Simulation summary

hexagonal CrH (space group P63/mmc)
functional: r²SCAN0
lattice parameter along the a axis: 2.939 Å
length of lattice vector c: 4.805 Å
expt.: a = 2.719, c = 4.433 Å (powder, 8 K, neutron diffraction)

CsCl-type PdIn
functional: LDA
lattice parameter along the a axis: 3.214 Å
expt.: a = 3.249 Å (B2)

barium manganite (space group P63mc)
functional: BLYP
lattice parameter along the a axis: 5.861 Å
length of lattice vector c: 4.921 Å
expt.: a = 5.7, c = 4.816 Å (powder X-ray diffraction)

Heusler Ni2MnSn
functional: r²SCAN+D3
lattice parameter along the a axis: 5.990 Å
expt.: a = 6.059 Å (D0_3)

Fe7C3 (space group Pnma)
functional: PBE+D3
lattice parameter along the a axis: 4.472 Å
unit cell dimension b: 6.795 Å
length of lattice vector c: 11.634 Å
expt.: a = 4.537, b = 6.892, c = 11.913 Å (diffraction, on the paper's own axes)

ytterbium (space group Fm-3m)
functional: r2SCAN
lattice parameter along the a axis: 5.185 Å
expt.: a = 5.46 Å (fcc, 298 K)

spinel CoCr2O4 (space group Fd-3m)
functional: r2SCAN
lattice parameter along the a axis: 8.315 Å
expt.: a = 8.333 Å (cubic normal spinel, 300 K, powder XRD)

Na2W2O7 (space group Cmce)
functional: r²SCAN+D4
lattice parameter along the a axis: 7.205 Å
unit cell dimension b: 11.816 Å
length of lattice vector c: 14.652 Å
expt.: a = 7.216, b = 11.899, c = 14.716 Å (diffraction, on the paper's own axes)

cobalt ferrite (space group Imma)
functional: LAK
lattice parameter along the a axis: 5.963 Å
unit cell dimension b: 5.935 Å
length of lattice vector c: 8.474 Å

lanthanum tetraboride (space group P4/mbm)
functional: optB88-vdW
lattice parameter along the a axis: 7.317 Å
length of lattice vector c: 4.189 Å
expt.: a = 7.324, c = 4.181 Å

EuIrGe3 (space group I4mm)
functional: r2SCAN
lattice parameter along the a axis: 4.426 Å
length of lattice vector c: 10.055 Å
expt.: a = 4.43, c = 10.041 Å (tetragonal BaNiSn3-type, powder XRD)

Cs2Cd3Te4 (space group Ibam)
functional: HSE06
lattice parameter along the a axis: 6.858 Å
unit cell dimension b: 13.322 Å
length of lattice vector c: 15.733 Å
expt.: a = 6.667, b = 13.01, c = 15.39 Å (diffraction, on the paper's own axes)

europium hexaboride (space group Pm-3m)
functional: optB88-vdW
lattice parameter along the a axis: 4.151 Å
expt.: a = 4.186 Å (CaB6 type, 300 K)

NaV2O4 (space group C2/c)
functional: HSE06+D3
lattice parameter along the a axis: 11.496 Å
unit cell dimension b: 5.754 Å
length of lattice vector c: 4.991 Å
lattice parameter β: 107.96 deg

hexagonal manganese arsenide
functional: revPBE+D3
lattice parameter along the a axis: 3.590 Å
length of lattice vector c: 5.300 Å
expt.: a = 3.719, c = 5.702 Å (hexagonal NiAs-type, 300 K)

LiZnN (space group F-43m)
functional: r²SCAN+rVV10
lattice parameter along the a axis: 4.850 Å
expt.: a = 4.88 Å (antifluorite type)

FeSi-type RuGe
functional: HSE06+D3
lattice parameter along the a axis: 4.766 Å
expt.: a = 4.846 Å (FeSi type, x-ray diffraction)

zinc blende cuprous bromide
functional: RPBE
lattice parameter along the a axis: 5.841 Å
expt.: a = 5.69 Å (γ, 298 K)

calcite-type nickel(II) carbonate
functional: PBE
lattice parameter along the a axis: 4.635 Å
length of lattice vector c: 14.882 Å
expt.: a = 4.598, c = 14.723 Å (diffraction)

barium chromate (space group Pnma)
functional: vdW-DF2
lattice parameter along the a axis: 9.244 Å
unit cell dimension b: 5.740 Å
length of lattice vector c: 7.505 Å
expt.: a = 9.117, b = 5.526, c = 7.335 Å (powder X-ray diffraction at ambient conditions, on the paper's own axes)

Cs2Hg3I8 (space group Cm)
functional: vdW-DF2
lattice parameter along the a axis: 7.651 Å
unit cell dimension b: 22.936 Å
length of lattice vector c: 7.996 Å
lattice parameter β: 110.08 deg

2H-zinc sulphide
functional: PBE0
lattice parameter along the a axis: 3.831 Å
length of lattice vector c: 6.271 Å
expt.: a = 3.82, c = 6.25 Å (wurtzite)

δ-titanium dihydride
functional: r²SCAN0
lattice parameter along the a axis: 4.371 Å
expt.: a = 4.44 Å (fcc)

KEuPSe4 (space group P21/m)
functional: BLYP
lattice parameter along the a axis: 7.195 Å
unit cell dimension b: 7.181 Å
length of lattice vector c: 9.428 Å
lattice parameter β: 106.14 deg
expt.: a = 6.847, b = 6.952, c = 9.044 Å (crystal structure refinement, on the paper's own axes)

CsHoZnTe3 (space group Cmcm)
functional: HSE06
lattice parameter along the a axis: 4.415 Å
unit cell dimension b: 17.212 Å
length of lattice vector c: 11.662 Å
expt.: a = 4.376, b = 16.721, c = 11.582 Å (153 K, diffraction, on the paper's own axes)

zinc blende boron phosphide (space group F-43m)
functional: rVV10
lattice parameter along the a axis: 4.566 Å
expt.: a = 4.538 Å (zincblende, 298 K)

PbTaSe2 (space group P-6m2)
functional: MS2
lattice parameter along the a axis: 3.433 Å
length of lattice vector c: 9.370 Å
expt.: a = 3.45, c = 9.35 Å (alpha phase, hexagonal, X-ray diffraction)

monoclinic copper germanium sulfide
functional: AM05
lattice parameter along the a axis: 6.393 Å
unit cell dimension b: 11.142 Å
length of lattice vector c: 6.427 Å
lattice parameter β: 109.12 deg
expt.: a = 5.3 Å (on the paper's own axes)

YbFe2O4 (space group R-3m)
functional: revPBE
lattice parameter along the a axis: 3.476 Å
length of lattice vector c: 25.657 Å
expt.: a = 3.44, c = 25.2 Å (298 K, powder x-ray diffraction)

tetragonal Mn2Sb (space group P4/nmm)
functional: optB88-vdW
lattice parameter along the a axis: 3.926 Å
length of lattice vector c: 6.422 Å
expt.: a = 4.078, c = 6.557 Å (Cu2Sb type)

magnetoplumbite (lead hexaferrite)
functional: BLYP
lattice parameter along the a axis: 5.929 Å
length of lattice vector c: 23.432 Å
expt.: a = 5.89, c = 23.07 Å

monoclinic hafnia (space group P21/c)
functional: HSE06
lattice parameter along the a axis: 5.127 Å
unit cell dimension b: 5.174 Å
length of lattice vector c: 5.301 Å
lattice parameter β: 99.57 deg
expt.: a = 5.116, b = 5.172, c = 5.295 Å (on the paper's own axes)